Calculated properties

Within PET-OMat-S (machine-learned potential), In6As5Sb in P3m1, #156 is found to have a volume of 30.8 Å³/atom.
InGaAlSb3 in P3m1 was studied in DFT-PBEsol, where its shear modulus (Hill average) equals 25.15 GPa, its Young's modulus (Hill average) equals 64.33 GPa, its elastic constant C11 equals 85.53 GPa, its elastic constant C12 equals 32.52 GPa, its elastic constant C13 equals 26.85 GPa and its elastic constant C33 equals 93.33 GPa.
Ag3CuNi2Sn2 in Pm, #6 (-1% axial strain in the [001] direction) was studied in DFT-PBEsol (remark: doubtful: the average over energy may be far from the value at the Fermi level itself, and can even change the other way), where its density of states within about 0.2 eV of the Fermi level equals 0.426 states/eV per atom.
Within DFT-PBEsol, TiSiC2 in R3m (+1.2% uniaxial strain along [0001]) is found to have an energy relative to the unstrained cell of 1.648 meV/atom and a uniaxial stress, positive in tension of 3.933 GPa.
Within MACE-MPA-0 (machine-learned potential), CaLu2FeO6 in R-3, #148 is found to have a shear modulus (Hill average) of 46.29 GPa, a Young's modulus (Hill average) of 119.6 GPa, an elastic constant C11 of 232.5 GPa, an elastic constant C12 of 92.35 GPa, an elastic constant C13 of 32.67 GPa and an elastic constant C33 of 134.9 GPa.
Ga4TeSe2S in P3m1, #156 was studied in HSE06@PBE, where its calculated band gap equals 1.00 eV.
CSi3 in R-3m was studied in BLYP, where its volume equals 16.1 Å³/atom.
Within DFT-PBE, Fe7Co4Ni3 in P4/mmm, #123 (-1% axial strain in the [001] direction) is found to have a volume of 11.5 Å³/atom.
Pt2Cu2InAl in P-6m2, #187 was studied in DFT-PBE, where its density of states at the Fermi level equals 0.299 states/eV per atom.
Ba3HfSn2O9 in Cmmm, #65 was studied in LAK, where its calculated smallest direct gap equals 3.452 eV.
Experimentally, unstrained TiO2 (I41/amd) has a volume of 11.36 Å³/atom (diffraction). anatase titania in I4_1/amd, #141 ((100) in-plane biaxial strain of -1.5%) was studied in GFN1-xTB (tight binding), where its volume equals 10.1 Å³/atom.
Within DFT (LDA), ilmenite sodium bismuthate(V) is found to have a calculated smallest direct gap of 1.316 eV.
A nanosheet of ZrTiP2Cl2 (+2% in-plane biaxial strain) was studied in DFT-PBE (remark: doubtful), where its ionization potential equals 5.62 eV.
Hf2SiN4 in Fd-3m was studied in r2SCAN0, where its calculated band gap equals 1.01 eV.
Al4Te2SeS in P31m, #157 was studied in r2SCAN+D3(BJ), where its electron effective mass equals 0.55 m_e.
Within SevenNet-l3i5 (machine-learned potential), Cd5ZnSSe5 in Pm, #6 (+2.4% axial strain in the [010] direction) is found to have an energy relative to the unstrained cell of 2.109 meV/atom and a uniaxial stress, positive in tension of 0.987 GPa.
vacancy-ordered double perovskite potassium hexabromostannate in Fm-3m, #225 (P = 2 GPa) was studied in DFT-PBE, where its volume equals 31.7 Å³/atom.
Within PBE0@PBE, K2CdF2Cl2 in I4/mmm is found to have a calculated smallest direct gap of 6.883 eV.
MgCoAu in Amm2, #38 was studied in DFT-PBE, where its longest distance from Mg to its first shell of neighbours equals 3.133 Å.
Within DFT (r2SCAN), a nanosheet of GaSe (gallium(II) selenide) (uniaxial Δa/a_0 = +1%, with a the shortest lattice vector) is found to have an electron effective mass of 0.16 m_e.
InGaMgO4 in R3m, #160 ((0001) in-plane biaxial strain of +3%) was studied in DFT-PBEsol, where its energy relative to the unstrained cell equals 15.89 meV/atom and its mean in-plane stress, positive in tension equals 7.158 GPa.
Within DFT-PBEsol, Li2IrReO6 in R3, #146 is found to have a lattice constant a of 5.063 Å, a lattice constant c of 13.32 Å, a density of 8.229 g/cm³ and a mean distance to the nearest neighbour of 1.921 Å.
Within DFT-PBE, CoPt3Ge4 in Pm, #6 ((010) in-plane biaxial strain of +1.6%) is found to have a density of states within about 0.2 eV of the Fermi level of 0.367 states/eV per atom, an energy relative to the unstrained cell of 4.146 meV/atom and a mean in-plane stress, positive in tension of 2.527 GPa.
LiCu2SbI6 in P4/m, #83 was studied in DFT-PBE, where its calculated band gap equals 0.28 eV.
Within DFT-PBE, Hf2Si2PBr in P4mm, #99 is found to have a formation energy of -0.71 eV/atom.
GaAlAs2 in P3m1, #156 ((0001) in-plane biaxial strain of +1.2%) was studied in GW (G0W0@PBEsol), where its calculated band gap equals 1.51 eV.
Within MACE-MPA-0+D3(BJ) (machine-learned potential), ZnScAlO4 in Imma, #74 is found to have a shear modulus (Hill average) of 80.98 GPa, a Young's modulus (Hill average) of 211.4 GPa, a Poisson's ratio (Hill average) of 0.305, a longitudinal speed of sound in a polycrystal of 8.093 km/s, a transverse speed of sound in a polycrystal of 4.282 km/s and an elastic Debye temperature of 644.4 K.
Ruddlesden-Popper strontium orthotitanate ((100) in-plane biaxial strain of -0.75%) was studied in rigid-ion Morse (force field), where its lowest optical phonon at the zone centre (negative if imaginary) equals 109.5 cm⁻¹.
NaMn2InS4 in I-42m, #121 was studied in SevenNet-l3i5 (machine-learned potential), where its bulk modulus equals 47 GPa.
Ti2NbVSe8 in Pmmm, #47 was studied in DFT-PBEsol, where its density of states within about 0.4 eV of the Fermi level equals 0.548 states/eV per atom, its spin polarisation near the Fermi level equals 23.47 % and its largest spin moment on one atom equals 0.807 μB.
Au4InBi in R3, #146 (+3% axial strain along [0001] at fixed cross-section) was studied in DFT-PBEsol, where its mean distance to the nearest neighbour equals 2.893 Å, its shortest distance from In to its first shell of neighbours equals 2.999 Å and its longest distance from In to its first shell of neighbours equals 3.504 Å.
Ga2Al2PAs3 in Cm, #8 was studied in HSE06@PBE, where its calculated smallest direct gap equals 1.841 eV.